Simulation summary

ZnN2O6 (Pa-3), -1.5% uniaxial strain along [111] | DFT-PBEsol | lattice constant a: 7.469 Å | density: 3.020 g/cm³ | mean distance to the nearest neighbour: 1.349 Å | shortest distance from N to its first shell of neighbours: 1.254 Å | longest distance from N to its first shell of neighbours: 1.255 Å | mean transverse strain: 0.449 %
rutile titania (P42/mnm), +3.6% biaxial strain in the (001) plane | DFT-PBEsol | lattice constant a: 4.760 Å | lattice constant c: 2.885 Å | density: 4.058 g/cm³ | mean distance to the nearest neighbour: 1.942 Å | shortest distance from Ti to its first shell of neighbours: 1.942 Å | longest distance from Ti to its first shell of neighbours: 2.066 Å; vs observed: unstrained TiO2 (P42/mnm): a = 4.59, c = 2.96 Å (powder, X-ray diffraction); unstrained TiO2 (rutile, P42/mnm): density 4.2 g/cm³ (293 K)
tetragonal cupric sulfide (CuS) (P42/mmc), at 20 GPa | DFT-PBE | lattice constant a: 3.173 Å | lattice constant c: 6.018 Å | density: 5.239 g/cm³ | mean distance to the nearest neighbour: 2.187 Å | shortest distance from Cu to its first shell of neighbours: 2.187 Å | longest distance from Cu to its first shell of neighbours: 2.187 Å; vs observed: CuS (P63/mmc) at ambient pressure: density 4.6 g/cm³ (288 to 298 K)
rhombohedral CrPC (R-3m), at 2 GPa | rev-vdW-DF2 | lattice constant a: 2.625 Å | lattice constant c: 32.08 Å | density: 4.944 g/cm³ | mean distance to the nearest neighbour: 2.057 Å | shortest distance from C to its first shell of neighbours: 1.577 Å | longest distance from C to its first shell of neighbours: 1.577 Å